When CaRh₂GaSi in I4mm is calculated with HISS+SOC, the atomic volume is 17 Å³/atom. When Ba₂LuWO₆ in C2/m is calculated with DFT (PBEsol), the elastic Debye temperature θ_D is 435.5 K. When In2AlP2As in P-3m1 (on the lattice of In2AlP2Sb) is calculated with MS0, the theoretical bandgap energy is 0.0 eV. When hexagonal gadolinium(III) oxide in P3̄m1 is calculated with HSE06 hybrid DFT, the highest Gamma-point phonon wavenumber of the calculated cell is 588.5 cm-1 and the highest spin moment of any atom is 6.921 Bohr magnetons. When ZrOsIrAl in F-43m is calculated with r2SCAN meta-GGA, the D_calc is 13.28 g cm⁻³, the nearest-neighbor distance averaged over all atoms is 2.729 Å, the a-axis length is 6.303 Å and the average Zr-site bond length (8 nearest neighbors) is 2.729 Å. We ran r2SCAN meta-GGA on CsK₄H₅ in C2/m ((001) in-plane biaxial strain of -0.5%) and found that its static relative permittivity is 8. When K2ClBr in P4/mmm is calculated with DFT (PBEsol), the lowest zone-center optical phonon frequency (negative if imaginary) is 48.02 cm-1, the mean electronic dielectric constant ε_∞ is 2.497, the orientationally averaged refractive index in the long-wavelength limit is 1.580 and the double refraction (n_e − n_o) is -0.002. We ran optB88-vdW on AgCu₂Pt in P6̄m2 (remark: doubtful: it includes the strain energy of another functional's geometry) and found that its formation energy per atom is 0.0 eV atom⁻¹. We ran DFT-LDA on BeZn₃S₄ in I4̄2m and found that its electron effective mass m* is 0.21 m_0. We ran DFT (PBEsol) on pyrite-type stannic oxide and found that its VRH Poisson's ratio is 0.286, its longitudinal sound speed in the polycrystalline material is 6.865 km s⁻¹, its S-wave velocity of the polycrystalline material is 3.755 km s⁻¹ and its elastic Debye temperature θ_D is 557.8 K. In the lab, SnO2 (P42/mnm) shows a Poisson's ratio of 0.29 (298 K). In the lab, SnO2 (cassiterite, P42/mnm) shows a longitudinal speed of sound of 6.95 km/s. In the lab, SnO2 (rutile, P42/mnm) shows a transverse speed of sound of 3.75 km/s (polycrystal) and a Debye temperature of 554.8 K (298 K, from elastic constants, Hill average of measured single-crystal constants). When strontium carbonate in R3m is calculated with SevenNet-0 (machine-learned potential), the atomic volume is 13 Å³/atom. Experiment gives SrCO3 (Pnma) a volume of 12.95 Å³/atom (diffraction). We ran BLYP on Ge₃Pb₃C₂ in Cm (remark: doubtful: it relaxed to a cell whose proportions differ from the given one's by over 8%) and found that its formation energy per atom is 0.7 eV atom⁻¹. When AlLaPt in P4/nmm is calculated with rVV10, the average DOS within approximately ±0.2 eV of the Fermi level is 0.639 states/eV per atom. When BaAlZn2 in Fm-3m is calculated with WC, the formation energy per atom is 0.0 eV atom⁻¹. We ran HSEsol on BaCa4Cd in P4/mmm (remark: without LO-TO splitting) and found that its highest-frequency Γ mode without LO–TO splitting is 168 cm-1. When In₂PSb in Pmn2₁ is calculated with WC (remark: doubtful: it includes the strain energy of another functional's geometry), the formation energy per atom is -0.1 eV atom⁻¹. We ran r2SCAN meta-GGA on AuCu₆Si in P6̄m2 and found that its atomic volume is 12 Å³/atom. When Mg4PdAg2 in R-3m is calculated with HSEsol+SOC, the theoretical bandgap energy is 0.0 eV. When Co₇Ga in Fm3̄m is calculated with HSE12 (remark: doubtful: the cell isn't fully relaxed), the average DOS within approximately ±0.2 eV of the Fermi level is 0.262 states/eV per atom, the spin polarisation in the vicinity of the Fermi level is -39.33 % and the highest spin moment of any atom is 2.098 Bohr magnetons. When Sc₂TiZn₃ in Cmmm is calculated with HSE06 hybrid DFT, the atomic volume is 18 Å³/atom. When Hf2SnSe6 in P-3m1 is calculated with DFT-LDA, the atomic volume is 24 Å³/atom. We ran DFT (PBEsol) on Mg4HfGe3O12 in P-1 and found that its elastic Debye temperature θ_D is 668.6 K. When La₂AuNi₂ in Immm is calculated with r2SCAN meta-GGA, the formation energy per atom is -0.5 eV atom⁻¹. When MoWGe₄ in Cmmm is calculated with rev-vdW-DF2, the average DOS within approximately ±0.2 eV of the Fermi level is 0.304 states/eV per atom.